First-principles data

tetragonal LiAlHf2N4 (space group I-4m2, no. 119) (non-spin-polarized) was studied in r²SCAN, where its density equals 8.91 g/cc and its cohesive energy (E_coh) equals 6.14 eV atom⁻¹.
trigonal SrMnTeO6 (space group P312, no. 149) was studied in r2SCAN+U, where its cell volume per atom equals 13.5 A^3/atom.
hexagonal RbSnIO6 (space group P6322, no. 182) was studied in r²SCAN, where its formation energy per atom equals -1.15 eV atom⁻¹.
Within PBE, Co2B2O5 (space group P-1) is found to have a cell volume per atom of 9.9 A^3/atom. When Co2B2O5 (P-1) is measured, the volume is 9.73 Å³/atom (diffraction).
monoclinic TiV2O7 (space group P21/m, no. 11) was studied in r2SCAN+rVV10, where its calculated band gap equals 2.32 eV.
Ba3Co3O8 (space group P-3m1) was studied in r2SCAN+U, where its calculated E_g^dir equals 1.92 eV.
Within r2SCAN+U, rhombohedral MnSn(BO3)2 (space group R-3, no. 148) is found to have a cell volume per atom of 10.1 A^3/atom. Experiment gives it a volume of 10.15 Å³/atom (diffraction).
monoclinic SrLaMgTaO6 (space group C2/m, no. 12) was studied in r²SCAN, where its calculated E_g^dir equals 4.50 eV.